Computed values

NbV2Pd3 in P4/mmm by MACE-MPA-0 (machine-learned potential) => Hill-averaged shear modulus G_H 77.39 GPa, modulus of elasticity (Hill average) 204.0 GPa, elastic stiffness constant C11 316.4 GPa, elastic stiffness constant C12 107.4 GPa, elastic stiffness constant C13 137.4 GPa, elastic stiffness constant C33 284.7 GPa
AgPb2Br5 in C2/c, at 2 GPa by r²SCAN => minimum optical phonon frequency ω_min at the Γ point (imaginary modes negative) 24.58 cm^-1, mean high-frequency relative permittivity 5.753, long-wavelength refractive index n_∞ averaged over polarisation directions 2.398
tetragonal ScZrP in #129 by MACE-MPA-0 (machine-learned potential) => elastic stiffness constant C44 58.90 GPa, Poisson's ratio ν_H in the Hill approximation 0.280, polycrystalline longitudinal sound velocity 6.095 km s⁻¹, polycrystalline shear wave velocity 3.371 km s⁻¹, Debye temperature from elastic constants 421.9 K
rhombohedral Ca2ScNbO6 in #148 by HSE06 (remark: without LO-TO splitting) => highest optical phonon frequency at Γ 830 cm^-1
triclinic CdInAlSe3Te in #1 by vdW-DF3-opt2 => calculated electronic band gap 1.04 eV
rhombohedral ordered Ga0.5Al0.5As0.75P0.25 in #160 by PBEsol => minimum optical phonon frequency ω_min at the Γ point (imaginary modes negative) 53.59 cm^-1, orientation-averaged phonon thermal conductivity at 300 K 30.80 W m-1 K-1, lattice thermal conductivity κ_⊥ (normal to c) at 300 K 35.05 W m-1 K-1, orientation-averaged phonon thermal conductivity at 300 K for isotopically pure material 31.22 W m-1 K-1
monoclinic ZnBr3 in #5 by PBEsol (remark: doubtful) => unit cell dimension c 9.058 angstrom
orthorhombic ZnGa2SnN4 in #25 by PBEsol => V/N 12.4 Å3/atom
orthorhombic B3N2P in #44, (100) in-plane biaxial strain of -1% by SCAN+rVV10 => calculated smallest direct gap 1.074 eV
orthorhombic In4NAs3 in #38, (001) in-plane biaxial strain of -0.75% by HSE06 => V/N 24.6 Å3/atom
cubic TaRhNi4 in #216, (001) in-plane biaxial strain of +1.5% by HSE06 => electronic DOS in a window of about ±0.2 eV centered on the Fermi energy 0.633 states/eV per atom, E_strained − E_unstrained 6.608 meV atom⁻¹, ⟨σ_∥⟩ (tension positive) 5.869 GPa
hexagonal ZrAuCu in #187 by MACE-MPA-0 (machine-learned potential) => bulk modulus B 135 GPa
tetragonal NbPd2Al in #123 by MACE-MPA-0 (machine-learned potential) => elastic stiffness constant C44 103.1 GPa, Poisson's ratio ν_H in the Hill approximation 0.311, polycrystalline longitudinal sound velocity 5.412 km s⁻¹, polycrystalline shear wave velocity 2.833 km s⁻¹, Debye temperature from elastic constants 380.9 K
Pt2Mo-type VNi2 in Immm, -2.4% biaxial strain in the (001) plane by HSE12 => calculated electronic band gap 0.00 eV
tetragonal Ti2Pt2GaSb in #122 by LDA => V/N 18.2 Å3/atom
OsRuSb4 in P2/m by PET-MAD-S 1.6 (machine-learned potential) => bulk modulus B 120 GPa
trigonal WReS3Se in #156 by RPA@r2SCAN => enthalpy of formation -0.61 eV atom⁻¹
monoclinic HfSi4C3Ge2 in #8 by LDA (remark: doubtful: it includes the strain energy of another functional's geometry) => enthalpy of formation 0.17 eV atom⁻¹
Cu2Si2S3O3 in Pmm2 by PBEsol+D3(BJ) => total magnetic moment per atom 0.00 μB/atom
alpha-Ti in #194, +1% [0001] uniaxial strain by PBEsol => electronic DOS in a window of about ±0.2 eV centered on the Fermi energy 1.135 states/eV per atom, average electron speed at the Fermi level 2.690 10⁵ m/s, direction-averaged Drude plasma frequency 3.878 eV, unscreened plasma energy in the basal plane 3.809 eV, Drude plasma energy ħω_p along the c axis 4.010 eV, directionally averaged resistivity–mean free path product 11.54 10⁻¹⁶ Ω m²; vs experiment: unstrained Ti (P63/mmc): plasma energy = 2.52 eV (Drude fit by eye to infrared optical constants)
NiSn2 in R-3m, on the lattice of AuSn2 by MS2 => electronic DOS in a window of about ±0.2 eV centered on the Fermi energy 0.540 states/eV per atom
hexagonal HfZrCS in #186 by OFR2 => electronic DOS in a window of about ±0.2 eV centered on the Fermi energy 0.202 states/eV per atom
GeS2 in Ibam, on the lattice of SiS2 by rVV10 (remark: without LO-TO splitting) => highest optical phonon frequency at Γ 438 cm^-1
Zr2Ni2Sn in Cmmm by HISS => minimum optical phonon frequency ω_min at the Γ point (imaginary modes negative) 95.45 cm^-1